Simulation summary

We ran r2SCAN+D3(BJ) on C$_4$H$_5$N$_3$O$_2$ (space group P1, #1) (under an applied pressure of 2 GPa) and found that its maximum first-shell H–neighbour separation r$_{max}$ is 1.086 angstrom and its relative volume change is -9.463 %.
When Au4CuAg4 (space group I-42m) (on the lattice of Au4CuIn4) is calculated with r²SCAN (remark: doubtful: this method may have relaxed the cell to another structure than the given one), the electronic DOS in a window of about ±0.2 eV centered on the Fermi energy is 0.275 states/eV per atom.
When InCa$_2$SbO$_6$ (space group R3, #146) is calculated with PBEsol+D3(BJ), the V/N is 13 A^3/atom.
We ran HSE on FeMg6Ge2 (space group P-62m) (remark: doubtful: the run may have ended in a false, metastable or unconverged electronic or spin state) and found that its electronic DOS in a window of about ±0.2 eV centered on the Fermi energy is 0.319 states/eV per atom, its spin polarisation near the Fermi level is -4.89 % and its largest atomic spin magnetic moment is 2.909 μB.
When WVTa$_2$C$_3$ (space group Cm, #8) is calculated with PBEsol+DMFT, the largest screened d-shell local moment in the paramagnetic phase is 0.144 μB, the highest instantaneous on-site magnetic moment of the d electrons is 1.782 μB and the quasiparticle mass enhancement factor m*/m$_b$ is 1.092.
We ran rMS-RPBEl on Bi$_5$InSr$_2$ (space group Cmmm, #65) and found that its electronic DOS in a window of about ±0.2 eV centered on the Fermi energy is 0.619 states/eV per atom.
When Sc$_2$PSe (space group Pmmn, #59) is calculated with HSE, the θ$_D$ from the mean sound velocity is 476.8 K.
When beta-InSe (+1% [0001] uniaxial strain) is calculated with SCAN, the calculated minimum direct band gap is 0.805 eV. When InSe (P63/mmc) is measured, the band gap is 1.34 eV (as the energy of the lowest free exciton, at 17 K, by optical absorption, on a single crystal).
When PbZnO$_3$ (space group R32, #155) is calculated with HSEsol, the calculated minimum direct band gap is 1.358 eV.
When CdPtPd2 (space group P4/mmm) is calculated with GGA-PBEsol, the V/N is 16 A^3/atom.
When CuBSSe (space group Cc) (+1.6% biaxial strain in the (100) plane) is calculated with PET-OMAD-S (machine-learned potential), the V/N is 15 A^3/atom.
When Sn$_4$Sc$_2$Y (space group Immm, #71) is calculated with rev-vdW-DF2, the calculated band gap E$_g$ is 0.0 eV.